[DFT-PBEsol] chalcopyrite silver gallium diselenide, -1.2% (001) biaxial strain: average volume per atom = 24.1 Å^3/atom; vs experiment: unstrained AgGaSe2 (I-42d): volume = 24.42 Å³/atom (diffraction)
[DFT-PBEsol] orthorhombic BiHf₂KO₆ in Amm2, -1.5% (100) biaxial strain: CBM effective mass = 1.01 m_0
[PBEsol+SOC] gallium(III) antimonide-I: calculated bandgap = 0.00 eV; vs experiment: band gap = 0.7 eV (cubic, 300 K)
[DFT-r2SCAN] monoclinic PtSSe in Cm, P3m1 atomic arrangement (remark: doubtful): average DOS within approximately ±0.4 eV of the Fermi level = 0.146 states/eV per atom
[DFT-PBEsol] monoclinic MnSi₂V in P2₁, -2.4% uniaxial deformation along [010]: average volume per atom = 11.9 Å^3/atom
[GFN1-xTB (tight binding)] CuPt-ordered GaP₀.₅As₀.₅ in R3m, under uniaxial strain of +1.5% in the [112̄0] direction, other dimensions fixed: lowest ω_opt(Γ) (< 0 if imaginary) = 59.24 1/cm
[DFT (LDA)] KLaSn2O6 in P4/mmm: CBM effective mass = 0.21 m_0
[PET-OMAD-S (machine-learned potential)] NbMoRu2 in P4/mmm, -0.75% biaxial strain in the (100) plane: average volume per atom = 14.8 Å^3/atom
[DFT-PBEsol] tetragonal ordered Al₀.₂₅Sc₀.₅In₀.₂₅N in P4/mmm: polycrystalline shear modulus in the Voigt-Reuss-Hill approximation = 142.8 GPa, VRH-averaged elastic modulus E = 348.9 GPa, elastic stiffness constant C11 = 375.6 GPa, elastic stiffness constant C12 = 127.0 GPa, elastic stiffness constant C13 = 132.4 GPa
[vdW-DF-cx] cubic Pb₃Y in Pm3̄m: average volume per atom = 28.4 Å^3/atom; vs experiment: volume = 28.05 Å³/atom (diffraction)
[PBE+SOC] TiW2 in I4/mmm: calculated bandgap = 0.00 eV
[DFT-PBEsol] monoclinic Mo₃W₄ in C2/m, +0.75% uniaxial deformation along [001]: average volume per atom = 15.6 Å^3/atom